Simulation summary

delafossite CuInO₂, (112̄0) plane strained biaxially by +2.25% / PW91 / mean atomic volume: 14.6 Å^3/atom [experiment: unstrained CuInO2 (R-3m): volume = 13.60 Å³/atom (diffraction)]
MgScPtSi (P63mc), -1.5% uniaxial strain along [1-100] / PBEsol / calculated bandgap: 0.00 eV
tetragonal BaTiO3 (P4mm), +1% uniaxial strain along [100] / r2SCAN (remark: doubtful) / directionally averaged hole effective mass (harmonic mean): 1.226 mₑ
LuTaO₄ (Pc) / MACE-MPA-0 (machine-learned potential) (remark: without LO-TO splitting) / ω_max(Γ): 803 cm^-1
In₂GaAlO₆ (R3) / PBE / mean atomic volume: 11.4 Å^3/atom
CaZn₃O₄ (Amm2) / HSE06@PBE / calculated bandgap: 2.83 eV
RhAuGe₂ (Pmn2₁) / PBE / mean atomic volume: 17.1 Å^3/atom
Ba₂BiNbO₆ (P4/mmm) / revPBE / mean density of states in a window of roughly ±0.2 eV centred on EF: 0.105 states/eV per atom
Mn4Ti2O9F2 (C2/m) / PBE+U / a-axis lattice constant: 13.37 Å / cell length b: 3.223 Å / c lattice constant: 11.23 Å / lattice angle β of the conventional cell: 115.0 °
V6PtPd (P4/mmm) / r2SCAN / enthalpy of formation: -0.19 eV atom⁻¹
InTe, freestanding sheet / PBE / calculated bandgap: 1.32 eV
PbSnBr₄, freestanding sheet / PBE / a-axis lattice constant: 4.432 Å / cell length b: 7.675 Å / average nearest-neighbor distance: 3.039 Å / distance between the outermost atomic planes: 3.349 Å
Si₂GeO₆ (C222), (001) plane strained biaxially by +2.25% / vdW-DF2 (remark: doubtful) / directionally averaged hole effective mass (harmonic mean): 2.829 mₑ
GaN (P6₃/mmc) / rev-vdW-DF2 / single-crystal elastic constant C11: 335.3 GPa / single-crystal elastic constant C12: 214.9 GPa / single-crystal elastic constant C13: 1.55 GPa / single-crystal elastic constant C33: 20.08 GPa / single-crystal elastic constant C44: -2.40 GPa
BaSnP₂O₈ (C2/m) / PBEsol / a-axis lattice constant: 8.201 Å / cell length b: 5.262 Å / c lattice constant: 7.877 Å / density ρ: 4.371 g/cm^3 / average nearest-neighbor distance: 1.682 Å / lattice angle β of the conventional cell: 94.50 ° [experiment: a = 8.214, b = 5.246, c = 7.894 Å (single crystal, single-crystal X-ray diffraction, on the paper's own axes), density = 4.369 g/cm³ (single crystal, 298 K, X-ray density, single-crystal X-ray diffraction)]
Mg3Ti2O7 (Cmc21), +1.2% biaxial strain in the (001) plane / PBEsol / directionally averaged hole effective mass (harmonic mean): 1.012 mₑ / elastic strain energy: 2.408 meV/atom / half-trace of the in-plane stress tensor (compression negative): 3.435 GPa
PdAuSn₂ (P3̄m1) / CHGNet 0.3.0 (machine-learned potential) / mean atomic volume: 22.1 Å^3/atom
Cu₂AlGaO₄ (Imm2) / r2SCAN / mean atomic volume: 10.4 Å^3/atom
AgAlNCl (R3m) / vdW-DF-cx / mean atomic volume: 19.5 Å^3/atom
PtNi₃Al₄ (P4/mmm), +2% biaxial strain in (100), no Poisson relaxation / PET-OMat-S (machine-learned potential) / elastic strain energy: 10.24 meV/atom / half-trace of the in-plane stress tensor (compression negative): 6.138 GPa
In₂AsSb (P3m1), ε_[0001] = +3%, uniaxial / PBE / a-axis lattice constant: 4.484 Å / c lattice constant: 7.646 Å / density ρ: 5.317 g/cm^3 / average nearest-neighbor distance: 2.750 Å / minimum distance from As to its nearest neighbors: 2.721 Å / distance from arsenic to the furthest atom in its first coordination sphere: 2.737 Å
GaAl₄Sb₅ (I4̄) / PET-OMAD-S+D3(BJ) (machine-learned potential) / enthalpy of formation: -0.04 eV atom⁻¹
Sn₂CdIn (Fm3̄m) / PBE / mean density of states in a window of roughly ±0.2 eV centred on EF: 0.554 states/eV per atom
Zn₂AgAl (F4̄3m) / rev-vdW-DF2 / mean atomic volume: 16.3 Å^3/atom
Y₂InGaO₆ (P6̄m2), at 8 GPa / MACE-MPA-0 (machine-learned potential) / mean atomic volume: 13.1 Å^3/atom
HfSi₂O₆ (C222) / PBE / density ρ: 3.524 g/cm^3 / average nearest-neighbor distance: 1.665 Å / a-axis lattice constant: 5.215 Å / cell length b: 9.917 Å / c lattice constant: 6.025 Å / ⟨d⟩ from the Hf site to its 4 NNs: 1.950 Å
InGaAlSb3 (P3m1) / PET-MAD-S 1.6 (machine-learned potential) / mean atomic volume: 31.1 Å^3/atom
HCrO₂ (Pm), ε_[001] = +1.2%, uniaxial / SevenNet-l3i5 (machine-learned potential) / mean atomic volume: 9.1 Å^3/atom [experiment: unstrained HCrO2 (Pmn21): volume = 7.70 Å³/atom (diffraction)]
SnS₂ (I4̄2d), shear strain of +2.4% between the [001] and [110] directions / PBE0@PBE / calculated minimum direct band gap: 3.221 eV [experiment: unstrained SnS2 (P-3m1): smallest direct gap = 2.88 eV (optical measurement)]
CdZn3O4 (Amm2), -1% biaxial strain in the (001) plane / PBE / calculated minimum direct band gap: 0.203 eV [experiment: CdZn3O4 (alloy, P63mc): band gap = 2.46 eV (film, near-band-edge luminescence)]
Mg₂Zn₂S₃Se (P3m1) / HSE06+D3(BJ) / calculated minimum direct band gap: 3.237 eV
Sr₂BiNbO₆ (Pmm2) / PBE / me*: 1.81 mₑ